DFT results

rSCAN predicts that GaAl3N4 (Amm2) (+1% uniaxial strain along [100]) has a calculated band gap of 3.9 eV. Experimentally, Al0.75Ga0.25N (alloy, wurtzite, P63mc) has a band gap of 5.25 eV (film, 300 K, deep-UV photoluminescence).

r2SCAN gives Al2 As3 Ga1 (Imm2) (at a pressure of 2 GPa) a lowest optical phonon at the zone centre (negative if imaginary) of 84.50 cm⁻¹, a mean lattice thermal conductivity at 300 K of 50.10 W/(m K) and a mean lattice thermal conductivity at 300 K with a single isotope of each element of 50.80 W/(m K).

r2SCAN+rVV10 predicts that Hf1 Nb1 Pt1 S6 (P3m1) (lattice fixed to that of HfTiPtS₆) has a mean distance to the nearest neighbour of 2.471 Å and a mean distance from the Nb site to its 6 nearest neighbours of 2.508 Å.

HSE06 gives Al1 Ga2 N3 (P3m1) (+3% axial strain along [0001] at fixed cross-section) a calculated band gap of 3.3 eV. As measured, Al1 Ga2 N3 (alloy, P63mc) has a band gap of 4.09 eV (film, photoluminescence peak).

GW (G0W0 from HSE06) predicts that CaCuTeF (P4/nmm) (+0.75% biaxial strain in the (001) plane) has a calculated band gap of 2.8 eV.

r2SCAN+rVV10 gives Cd1 Se2 Sn1 (Pmmn) a median energy of the optical transitions of 2.787 eV.

r2SCANh gives zinc telluride (ZnTe) (P6₄22) (applied [0001]–[11̄00] shear of +2.25%) a calculated smallest direct gap of 1.555 eV, an energy relative to the unstrained cell of 1.327 meV/atom and a shear stress of 0.730 GPa. Experimentally, unstrained ZnTe (F-43m) has a band gap of 2.39 eV (2 K).

PET-OMat-S (machine-learned potential) gives Sc6Ir3Ni2Pd (Cmmm) a transverse speed of sound in a polycrystal of 2.476 km/s and an elastic Debye temperature of 322.2 K.

PBEsol predicts that Mg3ZnSe3Te (Cm) has a calculated band gap of 1.5 eV.

HSE06 predicts that N2 O3 Y4 (C2/m) has a calculated smallest direct gap of 3.194 eV.

HSE12s gives SrSnC (P4/nmm) a bulk modulus of 48 GPa.

r2SCAN+D3(BJ) predicts that Cl6 Cs1 Li1 Sn1 (P312) has a formation energy of -1.7 eV per atom.